First-principles data

* IrRh3Al12 in #44, sheared by +3.6% between the [100] and [001] axes: BLYP density of states within about 0.4 eV of the Fermi energy 0.208 states/eV per atom
* La4GeP2Se in P-1: SG4 density of states within about 0.4 eV of the Fermi energy 0.353 states/eV per atom
* NpB2C in #166: HISS density of states within about 0.4 eV of the Fermi energy 0.174 states/eV per atom, degree of spin polarisation around EF 34.32 %, largest on-site spin moment 3.230 Bohr magnetons [experimental value: ordered moment 1.05 μB (for Np, 4 K, 237Np Mössbauer spectroscopy)]
* RuGe2 in #64: PBEsol density of states within about 0.4 eV of the Fermi energy 0.595 states/eV per atom
* NbMo2SiC4 in #156, P3m1 ordered phase, 40% dissimilar pairs: mBEEF density of states within about 0.4 eV of the Fermi energy 0.544 states/eV per atom
* TaAg2Al2Ge in #139, cell parameters taken from TaNi2Al2Ge: LDA density of states within about 0.4 eV of the Fermi energy 0.474 states/eV per atom
* Ti4Co2AgIn4 in P2/m, -2.4% biaxial strain in the (001) plane: r2SCAN (remark: doubtful: the average over energy may be far from the value at the Fermi level itself, and can even change the other way) density of states within about 0.4 eV of the Fermi energy 0.658 states/eV per atom
* V9MoW in Cm: r2SCAN density of states within about 0.4 eV of the Fermi energy 1.322 states/eV per atom
* Zr4V5 in #139, ferromagnetically ordered: PBEsol density of states within about 0.4 eV of the Fermi energy 1.543 states/eV per atom, degree of spin polarisation around EF -1.24 %
* Ti2PtAl3 in P63/mmc, +1% biaxial strain in the (0001) plane: PBEsol+SOC density of states within about 0.4 eV of the Fermi energy 0.963 states/eV per atom, largest on-site spin moment 0.172 Bohr magnetons, largest single-atom μ_orb (magnitude) 0.006 Bohr magnetons
* low-temperature orthorhombic La2CuO4, under biaxial strain of +2% in the (001) plane, other dimensions fixed: WC density of states within about 0.4 eV of the Fermi energy 0.167 states/eV per atom
* Ba3ScMn2O9 in #164: PBEsol (remark: not the ground state) density of states within about 0.4 eV of the Fermi energy 0.415 states/eV per atom, degree of spin polarisation around EF 80.52 %, largest on-site spin moment 2.022 Bohr magnetons
* Pt3AuPd2Cu6 in #107, under biaxial strain of +3% in the (100) plane, other dimensions fixed: r2SCAN (remark: doubtful: the average over energy may be far from the value at the Fermi level itself, and can even change the other way) density of states within about 0.4 eV of the Fermi energy 0.745 states/eV per atom
* Cu9InSn2 in #123: PBEsol density of states within about 0.4 eV of the Fermi energy 0.291 states/eV per atom
* Ta5Ni in P63/mmc: OFR2 density of states within about 0.4 eV of the Fermi energy 0.900 states/eV per atom
* CrPd9Au2 in #123: r2SCAN density of states within about 0.4 eV of the Fermi energy 1.160 states/eV per atom, degree of spin polarisation around EF 19.39 %, largest on-site spin moment 3.339 Bohr magnetons